monoclinic InMoN2 (C2/m), nonmagnetic calculation | DFT-r2SCAN | calculated energy gap 0.00 eV
triclinic MgNbSe3 (P-1) | r2SCAN+rVV10 | calculated energy gap 0.00 eV
GaAl3N4 (Pm) | DFT-HSE06 | calculated energy gap 4.95 eV [experiment: Al0.75Ga0.25N (alloy, wurtzite, P63mc): band gap 5.25 eV (film, 300 K, deep-UV photoluminescence)]
monoclinic tantalum(III) nitride (C2/m), nonmagnetic calculation | DFT-r2SCAN | calculated energy gap 0.00 eV [experiment: TaN (ε, hexagonal, P-62m): band gap 0 eV (a metal, no gap)]
orthorhombic F7MgNaSi (Imma) | DFT-HSE06 | calculated energy gap 9.76 eV
trigonal Fe2Li2O9Ru2 (P-3c1) | DFT-HSE06 | calculated energy gap 2.19 eV
monoclinic Ag3HfO5Rh (Pc) | r2SCAN+rVV10 | calculated energy gap 0.98 eV
orthorhombic B2O5Si (C222_1) | DFT-HSE06 | calculated energy gap 7.91 eV
monoclinic Cl6NiV2 (C2/m) | r2SCAN+U | calculated energy gap 1.50 eV
rhombohedral MgMo2N4 (R-3m) | DFT-HSE06 | calculated energy gap 1.67 eV
Be6Al2O9 (P-31m) | DFT-HSE06 | calculated energy gap 8.70 eV
triclinic GaO6SnTa (P-1) | r2SCAN+rVV10 | calculated energy gap 2.77 eV
Bi2ZrO5 (P21/c) | r2SCAN+rVV10 | calculated energy gap 3.32 eV
orthorhombic Ru3Tc (Pmma) | DFT-r2SCAN | calculated energy gap 0.00 eV
pyrite-type platinum dinitride | GW (G0W0 from HSE06) | calculated energy gap 2.50 eV
monoclinic F2Rh (P2_1/c) | DFT-HSE06 | calculated energy gap 2.65 eV
orthorhombic As2CdRbTi (Pnma) | DFT-r2SCAN | calculated energy gap 0.00 eV
orthorhombic niobyl phosphate (Ima2) | DFT-r2SCAN | calculated energy gap 2.90 eV
ZrNb2O6 (P42/mnm) | DFT-HSE06 | calculated energy gap 1.15 eV
triclinic CoSe5Sr2Te (P1) | DFT-r2SCAN | calculated energy gap 0.00 eV
β-SnSe (Cmcm) | vdW-DF3-opt2 | calculated energy gap 0.20 eV [experiment: SnSe (orthorhombic, Pnma): band gap 0.9 eV]
tetragonal Ga3Mn5NiV3 (I-4m2) | DFT-r2SCAN | calculated energy gap 0.00 eV
Bi2IrTe5 (I4/mmm) | r2SCAN+rVV10 | calculated energy gap 0.00 eV
rhombohedral O6PbY2Zr (R3) | DFT-HSE06 | calculated energy gap 4.42 eV